## As2Cr3Si4 (C222)
PET-OMat-S (machine-learned potential) results
V/N: 13.0 Å3/atom

## wurtzite InSb (P63mc)
PET-MAD-S 1.6 (machine-learned potential) results
V/N: 35.0 Å3/atom
experiment: InSb (F-43m): volume 34.12 Å³/atom (diffraction)

## SrFe2P4O14 (P-1), -3% biaxial strain in the (001) plane
MACE-MPA-0 (machine-learned potential) results
remark: not the ground state
V/N: 12.5 Å3/atom
experiment: unstrained SrFe2P4O14 (P-1): volume 12.15 Å³/atom (298 K, diffraction)

## Al6CoCu2 (I4/mmm), at a pressure of 3 GPa
PET-MAD-S 1.6 (machine-learned potential) results
V/N: 15.2 Å3/atom